According to PBEsol, rhombohedral TaMoC2 in R-3m has a volume of 10.6 Å³ per atom.

At the PET-OMat-S (machine-learned potential) level, hexagonal gallium phosphide (ε_biax = +0.75% in the (0001) plane) shows a volume of 21.2 Å³ per atom. As measured, unstrained GaP (F-43m) has a volume of 20.24 Å³/atom (diffraction).

According to r2SCAN, a 2D slab of HfPtS2Se2 (in-plane ε_xx = ε_yy = +3.2%) has an electron effective mass of 0.37 electron masses.

According to PET-OMat-S (machine-learned potential), BiScO3 in R3c (on the lattice of BiFeO3) has a lowest optical phonon at the zone centre (negative if imaginary) of 99.77 cm⁻¹.

At the PBE level, Cd2SeTe in P-4m2 shows a density of 5.444 g/cm³, a mean distance to the nearest neighbour of 2.745 Å, a lattice constant a of 4.537 Å, a lattice constant c of 6.391 Å and a shortest distance from Cd to another atom of 2.713 Å.

According to PBEsol, orthorhombic Sn3SiGe4 in Amm2 (under uniaxial strain of +1.6% in the [001] direction) has a density of states within about 0.2 eV of the Fermi level of 0.094 states/eV per atom.

According to PBEsol, monoclinic Pt3Al4 in C2/m has a formation energy of -0.74 eV per atom.

According to PBEsol, orthorhombic SnSi3O8 in Cmmm (under uniaxial strain of -1.2% in the [100] direction) has a lowest optical phonon at the zone centre (negative if imaginary) of 172.5 cm⁻¹, a mean electronic relative permittivity of 3.748 and a long-wavelength refractive index (mean over directions) of 1.936.

At the LDA level, hcp Cd in P63/mmc shows a volume of 19.9 Å³ per atom. Experimentally, it has a volume of 21.59 Å³/atom (diffraction).

According to vdW-DF-cx, cubic CuRuCoNi in F-43m has a density of states within about 0.2 eV of the Fermi level of 1.550 states/eV per atom, a mean Fermi velocity of 1.364 10⁵ m/s, a spin polarisation near the Fermi level of -22.41 % and a largest spin moment on one atom of 1.810 μB.

According to r2SCAN, Sn3Ge7C2 in Cm has a formation energy of 0.47 eV per atom.

According to PBEsol, NiAs-type nickel antimonide has a density of 8.894 g/cm³, a mean distance to the nearest neighbour of 2.566 Å, a lattice constant a of 3.914 Å, a lattice constant c of 5.079 Å and a mean distance from the Ni site to its 8 nearest neighbours of 2.579 Å. In the lab, NiSb (P63/mmc) shows a density of 8.42 g/cm³ (breithauptite, natural mineral, minor Co and As) and a = 3.942, c = 5.155 Å (breithauptite, niccolite type, 298 K, X-ray diffraction).

At the LDA level, AlBP2 in P-6m2 shows a density of states within about 0.4 eV of the Fermi level of 0.289 states/eV per atom.

At the MEAM (force field) level, cubic aluminum nitride (AlN) in F-43m (ε_biax = +1.6% in the (001) plane) shows an energy relative to the unstrained cell of 2.762 meV/atom and a mean in-plane stress, positive in tension of 2.505 GPa.

At the PBEsol level, paraelectric lithium niobate (P = 1.5 GPa) shows a lattice constant a of 5.167 Å, a lattice constant c of 13.61 Å, a density of 4.682 g/cm³, a mean distance to the nearest neighbour of 1.957 Å, a shortest distance from O to its first shell of neighbours of 1.952 Å and a longest distance from O to its first shell of neighbours of 1.977 Å. Measurements on LiNbO3 (R-3c) at ambient pressure find a = 5.138, c = 13.499 Å (diffraction). Measurements on LiNbO3 (R3c) at ambient pressure find a density of 4.65 g/cm³ (single crystal, 298 K).

At the r2SCAN level, monoclinic ZrNb2MoN4 in Cm (ε_biax = +2% in the (100) plane) shows a longest distance from Zr to its first shell of neighbours of 2.331 Å and a strain normal to the (100) plane of -1.084 %.